Computed values

crystal  symmetry  system  method  remark  result  observed
CsSnCO3F  P-6m2, no. 187  -  DFT (LDA)  -  one-third of the trace of the high-frequency dielectric tensor 3.794; directionally averaged long-wavelength refractive index 1.948; birefringence (ne − no) -0.141  -
In2SiGeO6  P31m, no. 157  -  DFT-r2SCAN  -  one-third of the trace of the high-frequency dielectric tensor 3.615; directionally averaged long-wavelength refractive index 1.901; birefringence (ne − no) 0.046  -
RbScSnBr6  P312, no. 149  -  DFT-r2SCAN  -  one-third of the trace of the high-frequency dielectric tensor 3.425; directionally averaged long-wavelength refractive index 1.851  -
SrLiBi  P6_3/mmc, no. 194  -  DFT-PBEsol  doubtful  one-third of the trace of the high-frequency dielectric tensor 13.37; directionally averaged long-wavelength refractive index 3.657  -
ZnSiPSb  Cc  +0.75% biaxial strain in the (001) plane  DFT-PBEsol  doubtful  one-third of the trace of the high-frequency dielectric tensor 14.40; directionally averaged long-wavelength refractive index 3.795  -
ZnY2O4  Fd-3m, no. 227  -  DFT-r2SCAN  -  one-third of the trace of the high-frequency dielectric tensor 3.881; directionally averaged long-wavelength refractive index 1.970; birefringence (ne − no) 0.000  -
AgGaS2  R3m  -  DFT-r2SCAN  doubtful  one-third of the trace of the high-frequency dielectric tensor 8.127; directionally averaged long-wavelength refractive index 2.851  AgGaS2 (chalcopyrite, I-42d): electronic permittivity = 5.7, refractive index = 2.32
Cd2SnSe4  I-42m, no. 121  -  DFT-r2SCAN  -  one-third of the trace of the high-frequency dielectric tensor 6.316; directionally averaged long-wavelength refractive index 2.513  -
Co2P2SeS  P2_1, no. 4  -  HLE16  doubtful  one-third of the trace of the high-frequency dielectric tensor 26.68; directionally averaged long-wavelength refractive index 5.165  -
Ti3Si5C8  P3m1, no. 156  -  DFT-PBEsol  doubtful  one-third of the trace of the high-frequency dielectric tensor 12.44; lattice thermal conductivity at 300 K, averaged over x, y and z 86.29 W/m-K; κL (⊥ c, 300 K) 115.2 W/m-K; c-axis lattice thermal conductivity at 300 K 28.49 W/m-K; orientation-averaged phonon thermal conductivity at 300 K for isotopically pure material 95.47 W/m-K; directionally averaged long-wavelength refractive index 3.527  -
CdSiP2  I-42d  -  r2SCAN+D4  -  one-third of the trace of the high-frequency dielectric tensor 9.608; directionally averaged long-wavelength refractive index 3.100  refractive index = 3.414 (at 632.8 nm, in the basal plane, 300 K)
Zn2As2O7  C2/c  -  r2SCAN+D3(BJ)  -  one-third of the trace of the high-frequency dielectric tensor 3.365; directionally averaged long-wavelength refractive index 1.834  -
K2PtS2  Immm, no. 71  -  DFT-PBEsol  -  one-third of the trace of the high-frequency dielectric tensor 5.562; directionally averaged long-wavelength refractive index 2.358  -
CsLiZnO2  I-4m2  -  AM05+U  -  one-third of the trace of the high-frequency dielectric tensor 3.721; directionally averaged long-wavelength refractive index 1.929; birefringence (ne − no) -0.018  -
Cs2RbNbSe3Te  Cm, no. 8  -  DFT-r2SCAN  -  one-third of the trace of the high-frequency dielectric tensor 3.971; directionally averaged long-wavelength refractive index 1.993  -
KScTe2  R-3m  -  DFT-PBEsol  doubtful  one-third of the trace of the high-frequency dielectric tensor 8.549; directionally averaged long-wavelength refractive index 2.924  -
Ca3Zn3BiAs2H3  R3, no. 146  lattice parameters set to Ca3Zn3BiSb2H3 values  DFT-r2SCAN  doubtful  one-third of the trace of the high-frequency dielectric tensor 10.54; directionally averaged long-wavelength refractive index 3.247  -
RbMgH2F  P4/mmm  -  DFT-PBEsol  -  one-third of the trace of the high-frequency dielectric tensor 3.120; directionally averaged long-wavelength refractive index 1.766; birefringence (ne − no) -0.098  -
RbK2Ag3Sb2  R-3m, no. 166  -  r2SCAN+D3(BJ)-ATM  -  one-third of the trace of the high-frequency dielectric tensor 7.543; directionally averaged long-wavelength refractive index 2.747  -
RbP3  I4/mcm, no. 140  -  r2SCAN+D3(BJ)  -  one-third of the trace of the high-frequency dielectric tensor 4.825; directionally averaged long-wavelength refractive index 2.196  -
MgBi2O6  P-31m  -  EV93  doubtful  one-third of the trace of the high-frequency dielectric tensor 5.304; directionally averaged long-wavelength refractive index 2.303  -
lanthanum tantalate  Cmc2_1, no. 36  -  r2SCAN+D3(BJ)-ATM  -  one-third of the trace of the high-frequency dielectric tensor 4.692; directionally averaged long-wavelength refractive index 2.166  LaTaO4 (monoclinic P21/c): electronic permittivity = 4.63 (ceramic, 300 K, infrared reflectivity fit)
SnB2O3Cl2  P31m, no. 157  -  DFT-r2SCAN  -  one-third of the trace of the high-frequency dielectric tensor 4.710; directionally averaged long-wavelength refractive index 2.170; birefringence (ne − no) -0.069  -
Ba2ICl3  Cm, no. 8  -  DFT-r2SCAN  -  one-third of the trace of the high-frequency dielectric tensor 3.164; directionally averaged long-wavelength refractive index 1.779  -